First-principles data

At the DFT-LDA level, C2Ge2HfSi3 in P3m1 shows a D(E) averaged from about 0.2 eV below to about 0.2 eV above E_F of 0.332 states/eV per atom.
At the optB88-vdW level, ClNbSb in R3m shows a D(E) averaged from about 0.2 eV below to about 0.2 eV above E_F of 0.567 states/eV per atom and an average Fermi velocity of 4.037 10⁵ m/s.
At the DFT (PBEsol) level, MnCoPd3Ni3 in P-4m2 (+1% uniaxial strain along [001]) shows a D(E) averaged from about 0.2 eV below to about 0.2 eV above E_F of 1.088 states/eV per atom, a spin polarization around the Fermi energy of -68.47 %, a largest local magnetic moment (spin contribution) of 3.683 μB, an E_strain of 0.619 meV/atom and a uniaxial normal stress (compression negative) of 1.548 GPa.
According to r²SCAN+rVV10, ReSTe in P-6m2 has a D(E) averaged from about 0.2 eV below to about 0.2 eV above E_F of 0.613 states/eV per atom, a spin polarization around the Fermi energy of 19.11 % and a largest local magnetic moment (spin contribution) of 0.756 μB.
According to SCAN, ordered Si0.5Ge0.5 in I-4m2 has a D(E) averaged from about 0.2 eV below to about 0.2 eV above E_F of 0.346 states/eV per atom and an average Fermi velocity of 13.87 10⁵ m/s.
At the AM05+SOC level, AuCuSn2 in P-3m1 (+2.4% uniaxial strain parallel to [0001]) shows a D(E) averaged from about 0.2 eV below to about 0.2 eV above E_F of 0.325 states/eV per atom and an average Fermi velocity of 11.13 10⁵ m/s.
At the DFT (PBEsol) level, CaFe4Ta in F-43m (+1% biaxial strain parallel to (001)) shows a D(E) averaged from about 0.2 eV below to about 0.2 eV above E_F of 0.756 states/eV per atom, a spin polarization around the Fermi energy of 15.86 %, a largest local magnetic moment (spin contribution) of 1.722 μB, an E_strain of 1.547 meV/atom and an average of the two in-plane principal stresses (tension taken as positive) of 1.935 GPa.
According to PBE+SOC, Ni has a D(E) averaged from about 0.2 eV below to about 0.2 eV above E_F of 1.591 states/eV per atom, an average Fermi velocity of 2.929 10⁵ m/s and a largest local magnetic moment (spin contribution) of 0.671 μB. In the lab, it shows an ordered moment of 0.6 μB (for Ni, reduced to saturation at 0 K).